crystal; symmetry; case; experiment; method; remark; maximum zone-center phonon frequency (no LO-TO splitting) [cm⁻¹]
CaIr2As2; I4/mmm, no. 139; -; -; r²SCAN; without LO-TO splitting; 269
InSn; P63/mmc, no. 194; -; -; r²SCAN; without LO-TO splitting; 123
Cd3Zn2Te5; R3m; -; -; Stillinger-Weber (force field); without LO-TO splitting; 266
NbNi2Sn; Fm-3m; -; -; GGA-PBEsol; without LO-TO splitting; 188
LaNi2PN; Cmcm, no. 63; -; -; GGA-PBEsol; without LO-TO splitting; 522
L21 VRu2Si; -; at 7.5 GPa; -; PET-OMat-S (machine-learned potential); "not the ground state; without LO-TO splitting"; 298
InGa3AsSb3; R3m, no. 160; -4.5% biaxial strain in the (0001) plane; -; r²SCAN; without LO-TO splitting; 258
PtTiGeSi; Pmn21, no. 31; -; -; MACE-MPA-0 (machine-learned potential); without LO-TO splitting; 298
CaLaIrZn; Amm2, no. 38; -; -; GGA-PBEsol; without LO-TO splitting; 200
Cs2GeF2Cl4; I4/mmm; +1% biaxial strain in the (001) plane; -; GGA-PBEsol; without LO-TO splitting; 577
Sr4Au4As3P; Imm2, no. 44; -; -; GGA-PBEsol; without LO-TO splitting; 309
L12 MnNi3; Pm-3m, no. 221; +2% uniaxial strain along [001]; -; HSE06; without LO-TO splitting; 290
Na4GaI5; I4/m, no. 87; -; -; MACE-MPA-0 (machine-learned potential); without LO-TO splitting; 118
Hf3TaAs; Pm-3m, no. 221; -; -; SOGGA; without LO-TO splitting; 393
BaMgAg2In; I-4m2, no. 119; -; -; GGA-PBEsol; without LO-TO splitting; 192
Zr2PdAl3; R-3m, no. 166; -; -; HSE06; without LO-TO splitting; 450
zirconium(IV) molybdate; C2/c, no. 15; -2.25% uniaxial strain along [001]; -; r²SCAN; without LO-TO splitting; 1023
CdZn5Se3Te3; P3m1, no. 156; -; -; PET-OMAD-S (machine-learned potential); without LO-TO splitting; 227
tetragonal silicon(IV) sulfide; -; -; SiS2 (bulk chain structure of edge-sharing tetrahedra, Ibam): highest zone-centre phonon 630 cm⁻¹ (Raman); r²SCAN; without LO-TO splitting; 546
Ba2Cu2Cd2S5; C2/m, no. 12; -; -; r²SCAN; without LO-TO splitting; 300
LiMg2AlTe4; I-42m, no. 121; at 1.5 GPa; -; r²SCAN; without LO-TO splitting; 335
GaAl2N3; Immm, no. 71; -; -; PET-OMAD-S (machine-learned potential); without LO-TO splitting; 640
BaFe2Sb2; I4/mmm; -; -; r²SCAN; "not the ground state; doubtful: it relaxed to a cell whose proportions differ from the given one's by over 8%; without LO-TO splitting"; 199
ZrMoS4; Pmmn, no. 59; +1.2% uniaxial strain along [100]; -; rVV10; without LO-TO splitting; 367